V2Co [I4/mcm]
functional: optB88-vdW
wavenumber of the lowest-lying optical phonon at the Brillouin zone centre (negative if imaginary): 152.3 cm⁻¹

ZrTi2AgIn2 [I4/mmm]
functional: r2SCAN
remark: without LO-TO splitting
highest-frequency Γ mode without LO–TO splitting: 247 cm⁻¹

MgCd3TeS3 [Cm]
functional: r2SCAN
formation energy per atom: -0.92 eV atom⁻¹

TiMoN2 [Amm2], on the lattice of WMoN2
functional: optB86b-vdW
density of states N(E) averaged over approximately EF ± 0.2 eV: 0.224 states/eV per atom

Mg2Cd3SeTe4 [R3m], +1.6% biaxial strain in the (10-10) plane
functional: PBEsol
mean atomic volume: 33.0 Å^3/atom

ordered Zr0.5Ti0.5S3 [Pm]
functional: r2SCAN+D3(BJ)-ATM
mean atomic volume: 19.8 Å^3/atom

BaSr2Cd2O5 [C2/m]
functional: MACE-MPA-0+D3(BJ) (machine-learned potential)
remark: doubtful: the cell is unstable against strain in DFT
Hill-averaged shear modulus GH: 29.12 GPa
E_Hill: 79.22 GPa
ν (Hill average): 0.360
longitudinal sound speed in the polycrystalline material: 4.590 km s⁻¹
isotropic aggregate VS: 2.147 km s⁻¹
Debye temperature from elastic wave velocities: 284.2 K

Sc6NiRu2Ir3 [C2/m], +2% [010] uniaxial strain
functional: PBEsol
density of states N(E) averaged over approximately EF ± 0.4 eV: 0.354 states/eV per atom
strain energy: 4.187 meV/atom
uniaxial normal stress (compression negative): 4.018 GPa

ZnO
functional: HSE06
calculated energy gap: 2.49 eV
lab value: band gap 3.37 eV (wurtzite)

Cs2SrPb2Se4 [C2/m], -1.5% biaxial strain in (001), no Poisson relaxation
functional: r2SCAN
static εr: 10.8

ordered SnSe0.75Te0.25 [R-3m], +0.75% (0001) biaxial strain
functional: PET-OMat-S (machine-learned potential)
wavenumber of the lowest-lying optical phonon at the Brillouin zone centre (negative if imaginary): -42.69 cm⁻¹

LaSn2 [Fd-3m]
functional: HSE06
mean atomic volume: 28.6 Å^3/atom

Cu2HgCl2Br2 [C2]
functional: LDA
remark: doubtful: it includes the strain energy of another functional's geometry
formation energy per atom: -0.60 eV atom⁻¹

GeHgSe2 [R3m]
functional: LDA
wavenumber of the lowest-lying optical phonon at the Brillouin zone centre (negative if imaginary): 39.08 cm⁻¹

Cs3RbLi2P2 [Pm]
functional: PBEsol
Hill-averaged shear modulus GH: 6.14 GPa
E_Hill: 16.36 GPa
ν (Hill average): 0.332
longitudinal sound speed in the polycrystalline material: 2.629 km s⁻¹
isotropic aggregate VS: 1.320 km s⁻¹

BaAl2O4 [C2], under uniaxial strain of -3.6% in the [001] direction, other dimensions fixed
functional: PET-OMat-S (machine-learned potential)
strain energy: 12.98 meV/atom
uniaxial normal stress (compression negative): -5.691 GPa

SrTa2Si2C [P4/mmm]
functional: rVV10
mean atomic volume: 18.3 Å^3/atom

TiAuIn [F-43m]
functional: PET-OMAD-S (machine-learned potential)
longitudinal sound speed in the polycrystalline material: 4.405 km s⁻¹
isotropic aggregate VS: 2.306 km s⁻¹
Debye temperature from elastic wave velocities: 281.4 K

Zr4Al [I4/m]
functional: SevenNet-0 (machine-learned potential)
Hill-averaged shear modulus GH: 10.81 GPa
E_Hill: 31.27 GPa
stiffness matrix element C11: 119.4 GPa
stiffness matrix element C12: 91.92 GPa
stiffness matrix element C13: 93.39 GPa
stiffness matrix element C33: 97.54 GPa

Ca5B3O9F [Cm], +1.5% [010] uniaxial strain
functional: r2SCAN
static εr: 10.6

BaLaTe2 [R-3m], +2% (0001) biaxial strain
functional: SevenNet-0 (machine-learned potential)
mean atomic volume: 39.7 Å^3/atom

SnHg3S4 [P-43m]
functional: HSE12
mean atomic volume: 27.7 Å^3/atom

SnSi5 [I-4m2], +1.5% [001] uniaxial strain
functional: HSE06
calculated direct band gap: 0.963 eV

tetragonal zircon BiVO4 [I4_1/amd]
functional: r2SCAN+D3(BJ)-ATM
static εr: 44.9
lab value: BiVO4 (C2/c): static permittivity 68 (polycrystal, microwave measurement at 5 GHz)